DFT results

hexagonal FeGe (P6/mmm) | DFT-HSE06 | V/N 15.6 Å^3/atom; vs measured: FeGe (P213): volume = 12.89 Å³/atom (diffraction)
FeRhSi2 (P4/mmm) | DFT-PBEsol | V/N 11.7 Å^3/atom
RbScO2 (P63/mmc), +1% uniaxial strain along [1-100] | DFT-HSE06 | V/N 14.7 Å^3/atom; vs measured: unstrained RbScO2 (P63/mmc): volume = 14.63 Å³/atom (diffraction)
CdNa2S4Sn (I-4) | DFT-r2SCAN | V/N 26.7 Å^3/atom
Ag2Ga2TeSe3 (C2) | PET-OMAD-S+D3(BJ) (machine-learned potential) | V/N 24.7 Å^3/atom
InMgRhTi (F-43m) | PET-OMat-S+D3(BJ) (machine-learned potential) | V/N 16.2 Å^3/atom
In4N3Sb (Pm) | PET-OMat-S (machine-learned potential) | V/N 20.0 Å^3/atom
BaCuGe3 (I4mm) | PET-OMat-S (machine-learned potential) | V/N 21.8 Å^3/atom
MoGeSi (P-62m) | PET-OMat-S (machine-learned potential) | V/N 15.3 Å^3/atom
Rh5Ru (Cmmm) | MACE-MPA-0 (machine-learned potential) | V/N 14.1 Å^3/atom
Mg3O4Zn (R-3m) | DFT (LDA) | V/N 9.2 Å^3/atom
AlAsSeZn (R3m) | r2SCAN+D3(BJ)-ATM | V/N 22.5 Å^3/atom